With HSE, we obtain for SnB2VO6 [R-3, No. 148] (ε_[0001] = -2.4%, uniaxial) a magnetization M of 0.1 μ_B/atom. Calculations on C16H8N2 [P-1, No. 2] with PET-OMat-S+D3(BJ) (machine-learned potential) yield an atomic volume of 10 Å3/atom. When C16H8N2 (P-1) is measured, the volume is 10.38 Å³/atom (103 K, diffraction).